Simulation summary

OFR2 gives Sc2GeS (P3m1) a calculated band gap of 0.00 eV.
As measured, unstrained TaP (I41md) has a band gap of 0 eV (metallic, no gap). LAK gives TaP (I4_1md) (-0.8% uniaxial strain along [110]) a calculated band gap of 0.00 eV.
HSE06 gives Hf3VN (Pm-3m) (on the lattice of Hf3TaN) a calculated band gap of 0.00 eV.
revPBE0 predicts that NiN4H6O4 (C2/m) has a calculated band gap of 4.81 eV.
HSE03 gives BaMg2P2O8 (P-3) (-3% biaxial strain in the (0001) plane) a calculated band gap of 6.51 eV.
PBEsol+DMFT predicts that Ti2FeCo2 (Immm) (+2% uniaxial strain along [001]) has a calculated band gap of 0.00 eV.
r²SCAN+D4 predicts that Tl2TeS4 (C2/m) has a calculated band gap of 0.64 eV.
HSE06 predicts that PbTi2SnO6 (Fm-3m) (at 8 GPa) has a calculated band gap of 2.16 eV.
HSE06 gives V7Ni (I4/mmm) a calculated band gap of 0.00 eV.
HSE06 gives Pt3Cu3Ga2 (Pmmm) (on the lattice of Ag3Cu3Ga2) a calculated band gap of 0.00 eV.
HSE06 predicts that K2CuAgHf2Se6 (Amm2) has a calculated band gap of 1.22 eV.
r²SCAN+D3(BJ) predicts that ordered HfS1.5Te0.5 (C2/m) (+1% uniaxial strain along [010]) has a calculated band gap of 0.28 eV.
r2SCAN predicts that Sn2Cd2S3Se (P4/mmm) has a calculated band gap of 0.00 eV.
Measurements on Ne (Fm-3m) find a band gap of 21.58 eV (at an unstated temperature, by optical transmission, on a film). HSE06+D3 gives Ne (Fm-3m) a calculated band gap of 14.65 eV.
HISS predicts that HfTiNbSn (P4mm) (+1.6% biaxial strain in the (001) plane, other dimensions held) has a calculated band gap of 0.00 eV.
PBEsol gives Fe3Co2 (C2/c) a calculated band gap of 0.00 eV.
DD-r²SCANH predicts that C2H9N4O4As (Cc) (at 1 GPa) has a calculated band gap of 8.50 eV.
As measured, unstrained CdZnSe2 (alloy, F-43m) has a band gap of 2.1 eV (experimental value quoted from Adachi's 2009 compilation). HSE06 gives CdZnSe2 (P3m1) (-3.6% biaxial strain in the (0001) plane) a calculated band gap of 1.34 eV.
PBEsol gives Pb2ZnWO6 (I4/m) (at 3 GPa) a calculated band gap of 2.29 eV.
r²SCAN+D3(BJ) gives VNO5 (P4/nmm) a calculated band gap of 1.41 eV.
DD-RSH-CAM predicts that Tl2TaSCl5 (I4mm) has a calculated band gap of 4.14 eV.
PBEsol predicts that ZrPdSi (Pnma) has a calculated band gap of 0.00 eV.
As measured, MoSe2 (R3m) has an optical gap of 1.54 eV (nanostructure, 1 layer, photoluminescence). r2SCAN gives 3R-MoSe2 a calculated band gap of 0.99 eV.
HSE06 gives RbPbCl3 (R-3) (+1.6% biaxial strain in the (11-20) plane) a calculated band gap of 4.69 eV.
PBEsol predicts that ScGa6As7 (R3m) has a calculated band gap of 0.52 eV.
As measured, unstrained AgBi3S5 (C2/m) has a band gap of 0.6 eV (polycrystal, 295 K, diffuse reflectance absorption edge). AM05 predicts that AgBi3S5 (C2/m) (+3% biaxial strain in the (100) plane, other dimensions held) has a calculated band gap of 0.42 eV.
r²SCAN+rVV10 gives ordered Hf0.75Zr0.25Se0.75Te1.25 (P3m1) (at 4 GPa) a calculated band gap of 0.00 eV.
rVV10 gives WSn2S4Se2 (P-1) (P-1 order) a calculated band gap of 0.00 eV.
MS-PBEl predicts that Ni3Au8 (C2/m) has a calculated band gap of 0.00 eV.
PBEsol gives TaWN (P4/nmm) a calculated band gap of 0.00 eV.
Experimentally, YSe (Fm-3m) has a band gap of 0 eV (a metal, no gap). HSE06 gives B1 YSe a calculated band gap of 0.00 eV.
HSE06 predicts that Cu5Co6Ga (Cmmm) (remark: doubtful: it relaxed to a cell whose proportions differ from the given one's by over 8%) has a calculated band gap of 0.00 eV.